Computed values

crystal & space group & system & method & remark & result & expt. \\
\hline
Ca$_2$GeO$_4$ & Ama2 & - & LDA & - & electron effective mass m* 0.42 m_0 & - \\
ordered KMg$_{0.5}$Zn$_{0.5}$F$_3$ & Fm$\bar{3}$m & - & HSE06+BSE & - & electron–hole binding energy of the lowest direct excitonic state 2.146 eV; index of refraction at 589 nm (excitons included) 1.496 & - \\
alpha-GeTe & - & +1% [11$\bar{2}$0] uniaxial strain & MS0 & - & strain-induced change in total energy 0.720 meV/atom; tension-positive uniaxial stress 0.864 GPa & - \\
ordered Ta$_{0.5}$Nb$_{0.5}$CoSi & P$\bar{4}$m2 & - & PBEsol & without LO-TO splitting & highest optical phonon frequency at Γ 378 cm-1 & - \\
Sr$_2$NaLaIr & P4/mmm & - & BLYP & without LO-TO splitting & highest optical phonon frequency at Γ 147 cm-1 & - \\
Mo3S5Se & R3 & - & vdW-DF2 & - & E$_{form}$ -0.75 eV/atom & - \\
Ca$_2$AgZn$_2$ & Immm & - & PBEsol & - & isotropic aggregate V$_P$ 4.037 km/s; polycrystalline transverse sound velocity 2.159 km/s; θ$_D$ from elastic constants 255.1 K & - \\
ordered K$_{1.25}$Li$_{0.75}$O & P$\bar{4}$3m & - & PBEsol & - & highest zone-center phonon frequency of the computed cell 396.0 cm-1 & - \\
SnSe & P6$_3$mc & - & r²SCAN+rVV10 & without LO-TO splitting & highest optical phonon frequency at Γ 209 cm-1 & - \\
CsRb3Au2Bi2 & Pm & - & r2SCAN & - & highest zone-center phonon frequency of the computed cell 147.2 cm-1 & - \\
Rb$_2$HgTe & Fm$\bar{3}$m & - & PBEsol & - & static relative permittivity 14.1 & - \\
tetragonal GeP & - & - & PBEsol+D3(BJ) & - & volume per atom 16.9 Å³ per atom & GeP (C2/m): volume = 20.75 Å³/atom (90 K, diffraction) \\